First-principles data

Task: estimate the GFN1-xTB (tight binding) result for Mo3SSe7Ta (Pm, #6) (remark: doubtful: it relaxed to a cell whose proportions differ from the given one's by over 8%).
Answer: electronic density of states near the Fermi level (within about 0.4 eV) 0.370 states/eV per atom

Task: estimate the DFT (PBEsol) result for Al2MnTa (P4/mmm, #123) (at the lattice parameters of VMnAl2).
Answer: compression modulus 198 GPa

Task: estimate the DFT (LDA) result for AsBInSb (P4/mmm, #123).
Answer: min. optical phonon freq. at Γ (imag. as negative) -328.7 1/cm

Q: What does MACE-MPA-0 (machine-learned potential) give for ZrTaAg8 (Cmmm)?
A: The Voigt–Reuss–Hill shear modulus is 26.68 GPa, the VRH-averaged elastic modulus E is 73.17 GPa, the VRH Poisson's ratio is 0.371, the speed of sound (longitudinal, polycrystalline) is 3.558 km s⁻¹, the aggregate shear-wave velocity VS is 1.611 km s⁻¹ and the Debye temperature from elastic constants is 205.1 K.

Task: estimate the mBJ result for GaInS3 (P6_1, #169).
Answer: computed electronic band gap 3.34 eV
When it is measured, the band gap is 2.73 eV (imaging spectroscopic ellipsometry).

Task: estimate the hybrid DFT (HSE06) result for CdCu2SiTe4 (Ama2, #40).
Answer: computed electronic band gap 1.09 eV

Q: What does DFT (PBEsol) give for Cr3Fe7Ni2Pd2 (P4mm, #99) (remark: doubtful)?
A: The net spin moment is 0.86 μB per atom.

Task: estimate the r²SCAN+rVV10 result for Au2Cr (I4/mmm, #139).
Answer: E_f -0.07 eV/atom

Q: What does PET-OMat-S (machine-learned potential) give for Ag3Pt (I4/mmm, #139) (at the lattice parameters of PtZn3)?
A: The compression modulus is 281 GPa.

Task: estimate the DFT (PBEsol) result for AsAuCs2 (Cmcm, #63) (at the lattice parameters of Cs2AuSb).
Answer: hole effective mass (harmonic mean over directions) 0.973 mₑ

Q: What does hybrid DFT (HSE06) give for Co2Pb5 (R-3m, #166)?
A: The computed electronic band gap is 0.00 eV.

Q: What does r²SCAN+D3(BJ) give for C4H12AgN2O6 (C2/c, #15)?
A: The min. optical phonon freq. at Γ (imag. as negative) is 50.73 1/cm.

Q: What does TASK give for BaLa2Nb2O9 (I4/mmm)?
A: The strong-absorption onset (α = 10 μm⁻¹) is 3.964 eV, the reflectance (589 nm) is 14.01 %, the RI at 589 nm is 2.196, the extinction coefficient k at 589 nm is 0.000, the RI at 193 nm is 2.128 and the extinction coefficient k at 193 nm is 1.230.

Q: What does PBE0@PBE give for AlAs4Ga2In (Pm, #6) (+1.5% [100] uniaxial strain, lateral dimensions fixed)?
A: The computed electronic band gap is 1.46 eV.

Q: What does DFT (PBEsol) give for LiNaRaSnTe4 (I-4, #82)?
A: The average volume per atom is 34.7 Å³/atom.

Task: estimate the hybrid DFT (HSE06) result for Ag3S4TlZr (P-43m, #215) (under biaxial strain of +1% in the (001) plane, other dimensions fixed).
Answer: average distance from each atom to its closest neighbor 2.567 Å, distance from silver to the closest atom in its first coordination shell 2.651 Å and longest Ag bond length in the first coordination shell 2.660 Å

Task: estimate the MS-B86bl result for AlAu2Ca2Ga3 (Cm, #8).
Answer: electronic density of states near the Fermi level (within about 0.2 eV) 0.293 states/eV per atom

Task: estimate the WC result for Cl6Cs2LiSc (Fm-3m, #225).
Answer: computed electronic band gap 3.75 eV

Task: estimate the hybrid DFT (HSE06) result for BaO6SbSrY (I-4, #82).
Answer: me* 0.40 mₑ

Q: What does DFT (r2SCAN) give for BeCd7S6Se2 (P3m1, #156) (biaxially strained by +1% in the (11-20) plane)?
A: The average volume per atom is 25.1 Å³/atom.

Task: estimate the DFT (PBEsol) result for Sr2Te3 (P-1, #2) (remark: doubtful).
Answer: ε(0) 29.6

Task: estimate the SevenNet-l3i5 (machine-learned potential) result for Ag3H2S (Immm, #71) (remark: doubtful: it relaxed to a cell whose proportions differ from the given one's by over 8%).
Answer: average volume per atom 14.2 Å³/atom

Q: What does MACE-MPA-0 (machine-learned potential) give for Cu2GaS4V (I-4, #82)?
A: The average volume per atom is 19.2 Å³/atom.

Q: What does DFT (r2SCAN) give for an ultrathin sheet of C12Mg?
A: The workfunction is 3.37 eV.

Q: What does PET-OMat-S (machine-learned potential) give for PdPu (Pnma, #62)?
A: The average volume per atom is 23.0 Å³/atom.
Experiment gives it a volume of 22.66 Å³/atom (diffraction).

Task: estimate the DFT (r2SCAN) result for Al2MnOs3 (Cmmm, #65) (external pressure of 8 GPa).
Answer: net spin moment 0.39 μB per atom

Q: What does DD-PBE0 give for BiC3N6Y (Cm, #8)?
A: The computed electronic band gap is 3.01 eV.

Task: estimate the DFT (PBEsol) result for As2CLi2 (I4/mmm, #139) (remark: doubtful).
Answer: ε(0) 19.8

Task: estimate the DFT (r2SCAN) result for AlGa6N3Sb4 (R3m, #160).
Answer: calculated density 5.538 g/cm^3, average distance from each atom to its closest neighbor 2.227 Å, cell parameter a 3.861 Å, c lattice constant 67.89 Å and mean bond length between the Sb site and its 4 nearest neighbours 2.572 Å

Q: What does DFT (r2SCAN) give for C2La2N4O (C2/c, #15)?
A: The cell parameter a is 13.52 Å, the b lattice parameter is 6.254 Å, the c lattice constant is 6.103 Å, the calculated density is 4.973 g/cm^3, the average distance from each atom to its closest neighbor is 1.623 Å and the lattice parameter β (conventional cell) is 104.7 deg.
As measured, C2La2N4O (C2/c) has a = 13.53, b = 6.25, c = 6.102 Å (single crystal, single-crystal X-ray diffraction, on the paper's own axes).

Q: What does DFT (LDA) give for AlCoNbNi (P-43m, #215)?
A: The spin polarisation in the vicinity of the Fermi level is -16.44 % and the largest atomic spin magnetic moment is 1.026 μ_B.

Task: estimate the DFT (PBEsol) result for BHfIr6Zr (F-43m, #216) (biaxially strained by +3% in the (001) plane).
Answer: average volume per atom 14.8 Å³/atom